{"formula": "Fe2NiSi", "sg": "F-43m", "xc": "r²SCAN", "maximum local magnetic moment [μ_B]": 2.90, "net magnetization [T]": 1.42, "abs((N_↑ − N_↓)/(N_↑ + N_↓)) at EF [%]": 20, "lowest energy among non-FM spin configurations, referenced to FM [meV per magnetic atom]": 76, "expt.": "saturation moment per atom = 1.025 μB (inverse Heusler, Hg2CuTi type, SQUID magnetometry)"}
{"formula": "Sr8Y4CuW3O24", "sg": "P-1", "xc": "r2SCAN+U+rVV10", "maximum local magnetic moment [μ_B]": 0.70, "net magnetization [T]": 0.00, "lowest energy among non-FM spin configurations, referenced to FM [meV per magnetic atom]": -8}
{"formula": "cubic perovskite SrVO3", "xc": "r2SCAN+U", "maximum local magnetic moment [μ_B]": 0.87, "net magnetization [T]": 0.21, "abs((N_↑ − N_↓)/(N_↑ + N_↓)) at EF [%]": 100, "lowest energy among non-FM spin configurations, referenced to FM [meV per magnetic atom]": 26}
{"formula": "Ca3CoRhO6", "sg": "R-3c", "xc": "r²SCAN", "remark": "the magnetic order is undecided", "maximum local magnetic moment [μ_B]": 2.72, "net magnetization [T]": 0.36, "lowest energy among non-FM spin configurations, referenced to FM [meV per magnetic atom]": -2, "expt.": "ordered moment = 3.7 μB (for Co, along c, ordered trigonal prismatic Co site, neutron diffraction), saturation moment per atom = 0.3636 μB (in a saturating field, field-induced saturation magnetisation)"}
{"formula": "Na2MoF6", "sg": "P-31m", "xc": "r2SCAN+U", "remark": "the magnetic order is undecided", "maximum local magnetic moment [μ_B]": 1.13, "net magnetization [T]": 0.19, "lowest energy among non-FM spin configurations, referenced to FM [meV per magnetic atom]": 0.0}
{"formula": "Fe3Co5", "sg": "Cmmm", "xc": "r²SCAN", "maximum local magnetic moment [μ_B]": 3.05, "net magnetization [T]": 2.35, "abs((N_↑ − N_↓)/(N_↑ + N_↓)) at EF [%]": 58, "lowest energy among non-FM spin configurations, referenced to FM [meV per magnetic atom]": 139}
{"formula": "YCr(BO3)2", "sg": "R-3", "xc": "r²SCAN", "remark": "the magnetic order is undecided", "maximum local magnetic moment [μ_B]": 2.46, "net magnetization [T]": 0.00, "lowest energy among non-FM spin configurations, referenced to FM [meV per magnetic atom]": 0.0}
{"formula": "SrCaCu(PO4)2", "sg": "Cm", "xc": "r2SCAN+U", "maximum local magnetic moment [μ_B]": 0.72, "net magnetization [T]": 0.00, "lowest energy among non-FM spin configurations, referenced to FM [meV per magnetic atom]": -11}
{"formula": "GdBiO3", "sg": "Pnma", "xc": "r²SCAN", "remark": "the magnetic order is undecided", "maximum local magnetic moment [μ_B]": 6.86, "net magnetization [T]": 0.00, "lowest energy among non-FM spin configurations, referenced to FM [meV per magnetic atom]": -1}
{"formula": "CaV3O8", "sg": "Cm", "xc": "r²SCAN", "remark": "the magnetic order is undecided", "maximum local magnetic moment [μ_B]": 0.58, "net magnetization [T]": 0.08, "lowest energy among non-FM spin configurations, referenced to FM [meV per magnetic atom]": 0.0}
{"formula": "Ti2VO5", "sg": "Cm", "xc": "r2SCAN+U", "maximum local magnetic moment [μ_B]": 1.73, "net magnetization [T]": 0.25}
{"formula": "V3BO6", "sg": "Pnma", "xc": "r2SCAN+U+rVV10", "remark": "the magnetic order is undecided", "maximum local magnetic moment [μ_B]": 1.50, "net magnetization [T]": 0.73, "lowest energy among non-FM spin configurations, referenced to FM [meV per magnetic atom]": 1}
{"formula": "Pb2MnReO6", "sg": "I4mm", "xc": "r2SCAN+U", "maximum local magnetic moment [μ_B]": 4.01, "net magnetization [T]": 0.00, "lowest energy among non-FM spin configurations, referenced to FM [meV per magnetic atom]": -16}
{"formula": "C14 FeBe2", "xc": "r²SCAN", "maximum local magnetic moment [μ_B]": 2.39, "net magnetization [T]": 0.96, "abs((N_↑ − N_↓)/(N_↑ + N_↓)) at EF [%]": 2, "lowest energy among non-FM spin configurations, referenced to FM [meV per magnetic atom]": 122, "expt.": "saturation moment per atom = 0.65 μB (magnetization)"}
{"formula": "EuHfF7", "sg": "P21", "xc": "r2SCAN+rVV10", "remark": "the magnetic order is undecided", "maximum local magnetic moment [μ_B]": 5.86, "net magnetization [T]": 0.50, "lowest energy among non-FM spin configurations, referenced to FM [meV per magnetic atom]": 0.0}
{"formula": "Cs2MoF6", "sg": "P-3m1", "xc": "r2SCAN+U", "remark": "the magnetic order is undecided", "maximum local magnetic moment [μ_B]": 1.12, "net magnetization [T]": 0.14, "lowest energy among non-FM spin configurations, referenced to FM [meV per magnetic atom]": 0.0}
{"formula": "Cs6Ni5F16", "sg": "Cmce", "xc": "r2SCAN+U", "maximum local magnetic moment [μ_B]": 1.73, "net magnetization [T]": 0.00, "lowest energy among non-FM spin configurations, referenced to FM [meV per magnetic atom]": -8}
{"formula": "CrB2", "sg": "R-3m", "xc": "r²SCAN", "remark": "the magnetic order is undecided", "maximum local magnetic moment [μ_B]": 0.27, "net magnetization [T]": 0.00, "abs((N_↑ − N_↓)/(N_↑ + N_↓)) at EF [%]": 0.00, "lowest energy among non-FM spin configurations, referenced to FM [meV per magnetic atom]": -1, "expt.": "CrB2 (P6/mmm): ordered moment = 0.5 μB (for Cr, in a cycloidal order, by neutron scattering, on a very thin sample)"}
{"formula": "Fe3Ni3Pt2", "sg": "Pmmm", "xc": "r²SCAN", "maximum local magnetic moment [μ_B]": 3.28, "net magnetization [T]": 1.47, "abs((N_↑ − N_↓)/(N_↑ + N_↓)) at EF [%]": 42, "lowest energy among non-FM spin configurations, referenced to FM [meV per magnetic atom]": 62}
{"formula": "NbVCo", "sg": "Amm2", "xc": "r²SCAN", "maximum local magnetic moment [μ_B]": 1.48, "net magnetization [T]": 0.00, "abs((N_↑ − N_↓)/(N_↑ + N_↓)) at EF [%]": 0.00, "lowest energy among non-FM spin configurations, referenced to FM [meV per magnetic atom]": -10}
{"formula": "Ti3Co2Ga3", "sg": "P63/mcm", "xc": "PBEsol", "maximum local magnetic moment [μ_B]": 0.81, "net magnetization [T]": 0.00, "abs((N_↑ − N_↓)/(N_↑ + N_↓)) at EF [%]": 0.00, "lowest energy among non-FM spin configurations, referenced to FM [meV per magnetic atom]": -5}
{"formula": "MgCoGa2", "sg": "P21/c", "xc": "r²SCAN", "remark": "the magnetic order is undecided", "maximum local magnetic moment [μ_B]": 0.18, "net magnetization [T]": 0.00, "abs((N_↑ − N_↓)/(N_↑ + N_↓)) at EF [%]": 0.00, "lowest energy among non-FM spin configurations, referenced to FM [meV per magnetic atom]": 0.0}
{"formula": "CoPt4", "sg": "I4/mmm", "xc": "r²SCAN", "maximum local magnetic moment [μ_B]": 2.27, "net magnetization [T]": 0.54, "abs((N_↑ − N_↓)/(N_↑ + N_↓)) at EF [%]": 38, "lowest energy among non-FM spin configurations, referenced to FM [meV per magnetic atom]": 7}
{"formula": "Ba4Sr3Mg", "sg": "P4/mmm", "xc": "r²SCAN", "remark": "the magnetic order is undecided", "maximum local magnetic moment [μ_B]": 0.12, "net magnetization [T]": 0.01, "abs((N_↑ − N_↓)/(N_↑ + N_↓)) at EF [%]": 15}